First-principles data

crystal  space group  experiment  theory  birefringence  refractive index
monoclinic La2SnS4  No. 9  -  r2SCAN, of the electrons alone, at long wavelengths  0.029  2.903
orthorhombic TlAgTe  No. 62  -  r2SCAN, of the electrons alone  0.328  3.914
trigonal Ti(SeO3)2  No. 147  -  r2SCAN, of the electrons alone, at long wavelengths  0.344  2.119
tetragonal K2TeI2Cl4  No. 87  -  r2SCAN, of the electrons alone, at long wavelengths  0.301  1.960
MgB2O4  Pbcn  MgB2O4 (phase not stated): refractive index = 1.605 (at 589 nm, least principal value)  HSE06, of the electrons alone, at long wavelengths  0.099  1.601
NaPa3O8  Cmmm  -  r2SCAN, of the electrons alone, at long wavelengths  0.119  2.270
cubic Tl4ICl3  No. 229  -  r2SCAN, of the electrons alone  0.000  2.364
trigonal Cs3LiAg2Te3  No. 156  -  r2SCAN, of the electrons alone, at long wavelengths  0.508  2.348
rhombohedral Be2GeO4  No. 148  refractive index = 1.72 (powder, at 589 nm, in the basal plane, grain immersion in white light)  r2SCAN, of the electrons alone, at long wavelengths  0.018  1.727
K2TiOF4  P4mm  -  HSE06, of the electrons alone, at long wavelengths  0.193  1.468
triclinic KB2F7  No. 1  -  r2SCAN, of the electrons alone, at long wavelengths  0.014  1.335
K4HgP2  R-3m  -  r2SCAN, of the electrons alone, at long wavelengths  0.475  2.111